Computed values

DFT-PBEsol predicts that a (11-20)-oriented film of TiTaC (thickness of about 9 Å, with substitution of the outermost Ta by Al) has a computed Eg of 0.00 eV.
r2SCAN+D3(BJ) gives cubic Sc4C3N (space group Pm-3m) a computed Eg of 0.00 eV.
DFT-HSE06 predicts that monoclinic ordered Cd0.2Mg0.8Te (space group Cm) has a computed Eg of 2.53 eV.
HSE06@PBE gives a two-dimensional structure of monoclinic AgP2SbSe6 (space group C2) (1 layer thick) a computed Eg of 2.28 eV.
DFT-r2SCAN gives Si4C3Ge (space group Cm) a computed Eg of 0.00 eV.
DFT-PBEsol gives the (001) facet of rock salt silver chloride (space group Fm-3m) (21.8 Å thick film) a computed Eg of 0.80 eV. Experimentally, bulk AgCl (Fm-3m) has a band gap of 3.25 eV.
HSE06@PBE predicts that a two-dimensional structure of 3R-molybdenum disulfide (space group R3m) (2 monolayers) has a computed Eg of 1.76 eV.
HSEsol gives Bi3SbSe2Te4 (space group Cm) a computed Eg of 0.53 eV.
DFT-PBEsol gives the (110) facet of ferroelectric sodium nitrite (8.9 Å thick film) a computed Eg of 2.47 eV. In the lab, bulk NaNO2 (Imm2) shows an optical gap of 3.22 eV (77 K, optical absorption onset).
PBE+D2 gives a two-dimensional structure of 3R-molybdenum ditelluride (1 layer thick) a computed Eg of 1.11 eV. When MoTe2 (P63/mmc) is measured, the optical gap is 1.07 eV (film, 2 layers, room-temperature photoluminescence).
DFT-PBEsol predicts that rhombohedral CoCu (space group R-3m) has a computed Eg of 0.00 eV.
optB88-vdW gives a (110)-oriented film of BeNi (film thickness ~11 Å) a computed Eg of 0.00 eV.
HSE06@PBE gives CdGeI4 (space group Pm) (remark: doubtful: the step to a band edge, which was taken from another method's bands, may not hold here) a computed Eg of 2.57 eV.
vdW-DF-cx gives zinc-blende CdTe (space group F-43m) a computed Eg of 0.76 eV. As measured, CdTe (F-43m) has a band gap of 1.44 eV (β, 300 K).
WC predicts that the (100) surface of tetragonal WSi2 (space group I4/mmm) (6.5 Å film) has a computed Eg of 0.00 eV. Measurements on WSi2 (hexagonal, P6222) find a band gap of 0.4 eV (film, resistivity vs temperature).
HSE06@PBE gives the (110) facet of NaCl-type strontium selenide (19.7 Å thick film) a computed Eg of 2.74 eV. Experimentally, bulk SrSe (NaCl type, Fm-3m) has an optical gap of 3.73 eV (300 K, absorption edge).